Rb2ZrF6 [P-3m1], S substituting for F, 1 in 18; GGA-PBEsol; energy of substitution 5.6 eV
trigonal SrCa3Zn8 intermetallic [P3m1, no. 156], neutral V_Zn center (site 2 of 4), 36-atom cell, from the pure elements; r2SCAN+SOC (remark: doubtful: it includes the strain energy of another functional's geometry); defect formation enthalpy ΔH_f 1.5 eV
Sc6FeZn5 [Immm]; GGA-PBEsol; formation enthalpy -0.3 eV atom⁻¹
hexagonal calcium rhodium arsenide (CaRh6As4) [P-6m2, no. 187], Ge_As center (9-fold site), 1 in 12; HSE06; D(E) averaged from about 0.4 eV below to about 0.4 eV above E_F 0.343 states/eV per atom
monoclinic Sc2AgGa2 intermetallic [C2/m, no. 12], (010) slab, 6.3 Å film; r²SCAN; work function φ 4.1 eV
tetragonal francium tin iodide (Fr2SnI4) [I4/mmm, no. 139], (001) slab, 9.6 Å film; GGA-PBEsol; surface formation energy 0.1 J/m^2
Fe4PtNi [Pmmm], (110) surface, 8.3 Å film; GGA-PBEsol (remark: doubtful); surface formation energy 2.3 J/m^2
tetragonal V2Pd3 intermetallic [I4/mmm, no. 139], (110) slab, 5.7 Å film; HSE06; work function φ 4.5 eV
hexagonal Sc6NiGa2 intermetallic [P-62m, no. 189], neutral Sc_i center, 27-atom cell; HSE06 (remark: doubtful: a missing or small moment may come from starting with too little spin, or none); D(E) averaged from about 0.4 eV below to about 0.4 eV above E_F 0.646 states/eV per atom; spin polarisation near the Fermi level -1.20 %; net spin magnetic moment per cell 1.199 μ_B; maximum local spin moment 0.109 μ_B
orthorhombic barium palladium zinc antimonide (BaPdZnSb2) [Cmme, no. 67], Bi_Sb center (4-fold site), 1 in 12; r2SCAN+rVV10; D(E) averaged from about 0.4 eV below to about 0.4 eV above E_F 0.278 states/eV per atom
orthorhombic chromium cobalt phosphide (CrCoP) [Pnma, no. 62], (010) slab, 3.5 Å film; HSE12; calculated band gap 0.0 eV
cubic titanium manganese cobalt germanide (TiMnCoGe) [F-43m, no. 216], neutral Co_Ge center, 32-atom cell, from the pure elements; r²SCAN (remark: doubtful); defect formation enthalpy ΔH_f 1.6 eV
triclinic C5 N1 Si5 W1 [P1, no. 1], middle pair; HISS; D(E) averaged from about 0.4 eV below to about 0.4 eV above E_F 0.214 states/eV per atom
Fe3CoNi intermetallic, film with its surfaces parallel to the (11-20) planes, about 7 Å thick; HSE06 (remark: not the ground state); net magnetic moment μ 2.4 μB per atom
tetragonal CrNi5 intermetallic [P4/mmm, no. 123], (110) slab, 3.5 Å film; GGA-PBEsol; work function φ 5.0 eV
trigonal zirconium titanium iron selenide (Zr3Ti3FeSe2) [P31m, no. 157]; r²SCAN; cell volume per atom 17 A^3/atom
orthorhombic strontium lead hafnium oxide (SrPbHf2O6) [Amm2, no. 38], N_O center (site 4 of 4), 1 in 18; r2SCAN0; calculated HOMO-LUMO energy gap ΔE_HL 3.413 eV; net spin magnetic moment per cell 1 μ_B; maximum local spin moment 0.564 μ_B
trigonal tungsten titanium molybdenum telluride (W2TiMoTe8) [P3m1, no. 156], neutral V_Te center (site 2 of 8), 36-atom cell; rVV10; D(E) averaged from about 0.4 eV below to about 0.4 eV above E_F 0.430 states/eV per atom
NiS2, (100) film, about 9 Å thick, with Te for the outermost S; LDA; work function φ 4.5 eV
orthorhombic titanium aluminum oxide (TiAlO3) [Pnma, no. 62]; WC (remark: doubtful: it includes the strain energy of another functional's geometry); formation enthalpy -3.0 eV atom⁻¹
tetragonal chromium nickel gallium sulfide (Cr4NiGaS8) [I-4m2, no. 119], As_S center (next to 3 Cr and 1 Ni), 1 in 16; GGA-PBEsol; lattice parameter a 6.870 Å; unit cell dimension c 9.712 Å; average nearest-neighbor distance at the 4-coordinate dopant site 2.360 Å; per-atom volume change ΔV/V_0 -0.255 %
orthorhombic strontium tin oxide (Sr2SnO4) [Cmce, no. 64], (110) slab, 10.4 Å film; HSE06; calculated smallest direct gap 3.916 eV [experimental value: bulk Sr2SnO4 (Cmce): optical gap = 4.6 eV (roughly, at an unstated temperature, by optical absorption)]
monoclinic Br1 I2 P1 Zn3 [Pm, no. 6]; GGA-PBEsol; calculated largest energy gap near the Fermi level 1.631 eV; calculated HOMO-LUMO energy gap ΔE_HL 1.631 eV
tetragonal Ir1 La1 O1 Sb1(100) surface [P4/nmm, no. 129], 8.4 Å film; HSEsol+SOC; calculated band gap 0.0 eV
La2Pd4Sb3As [P-4m2], neutral La vacancy, 30-atom cell, from the pure elements; r²SCAN; defect formation enthalpy ΔH_f 4.5 eV
tetragonal yttrium cobalt silicide (YCoSi) [P4/nmm, no. 129], (100) slab, 7.8 Å film; r2SCAN+rVV10; work function φ 3.4 eV
tetragonal palladium gold antimonide (Pd5Au2Sb) [I4/mmm, no. 139], (100) slab, 6.1 Å film; r²SCAN; D(E) averaged from about 0.2 eV below to about 0.2 eV above E_F 0.533 states/eV per atom
zirconium tantalum sulfide (Zr2TaS6), neutral Ta_Zr center in a sheet, 27-atom cell; GGA-PBEsol (remark: doubtful: this method may have relaxed the cell to another structure than the given one); work function φ 5.3 eV
ZnFePO5 [P-1], neutral Fe-on-Zn antisite, 32-atom cell; r²SCAN; net spin magnetic moment per cell 4 μ_B; maximum local spin moment 3.938 μ_B
InGa2BAs4 [R3m], (11-20) surface, 3.9 Å film; HSE06; ionization potential 5.7 eV
stannite Cu2CdSnSe4, Te_Se center, 1 in 16; GGA-PBEsol; energy of substitution 0.4 eV
triclinic hafnium titanium nickel silicide (HfTiNi2Si8) [P1, no. 1], neutral V_Ni center (5-fold site), 36-atom cell; r²SCAN; D(E) averaged from about 0.4 eV below to about 0.4 eV above E_F 0.366 states/eV per atom